DFT results

1. ordered GaP$_{0.4}$As$_{0.4}$Sb$_{0.2}$ (No. 44): r²SCAN calculated E$_g$^dir 0.891 eV
2. K$_6$MnO$_4$ (No. 186), neutral $\mathrm{V_{Mn}}$ center, cell size N$_{atoms}$ = 44: r²SCAN net spin magnetisation per cell 13 Bohr magnetons, largest atomic spin magnetic moment 3.729 Bohr magnetons
3. In2SeS (Pmn21), (100) surface, 8.1 Å film: GGA-PBEsol E$_{vac}$ − E$_{VBM}$ 5.44 eV
4. ordered W$_{0.5}$Mo$_{0.5}$Te$_2$ (No. 187), $\mathrm{Bi_{Te}}$ center (next to 3 Mo), 6.25% Bi-doped: rev-vdW-DF2 unit-cell parameter a 3.532 Å, lattice constant c 14.07 Å, average bond length at the dopant site (3 nearest neighbors) 2.878 Å, atomic volume change ΔΩ/Ω$_0$ -0.342 %
5. ordered Bi$_2$S$_{1.5}$Te$_{1.5}$ (No. 8): LDA effective mass of electrons 0.31 m₀
6. half-Heusler NbFeSb, $\mathrm{W_{Nb}}$ center, substitution level 1/8: GGA-PBE ΔE$_{sub}$ 1.88 eV
7. Fe$_2$PtPd (No. 139): GGA-PBE (remark: doubtful: it includes the strain energy of another functional's geometry) formation energy -0.17 eV/atom
8. BeTiB (No. 187), (11$\bar{2}$0) surface plane, 6.6 Å thick film: GGA-PBE mean nearest-neighbor separation 2.002 Å, film thickness (nucleus to nucleus) 5.136 Å, minimum atomic pair distance r$_{min}$ 1.831 Å
9. ordered W$_{0.5}$Mo$_{0.5}$O$_3$ (No. 6), nanosheet, 2L: vdW-DF-C09 cleavage energy 0.57 J/m2
10. cubic spinel CdIn$_2$O$_4$: MACE-MPA-0+D3(BJ) (machine-learned potential) formation energy -1.67 eV/atom
11. ordered Mg$_{0.8}$Zn$_{0.2}$O (No. 12), (110) surface plane, 5.6 Å thick film: rigid-ion Morse (force field) surface energy 2.27 J/m2
12. fluorite-type CoSi$_2$, (111) surface plane, 6.1 Å thick film: PW91 WF 5.14 eV [lab value: CoSi2 (Fm-3m): work function 4.77 eV (photoemission in ultrahigh vacuum)]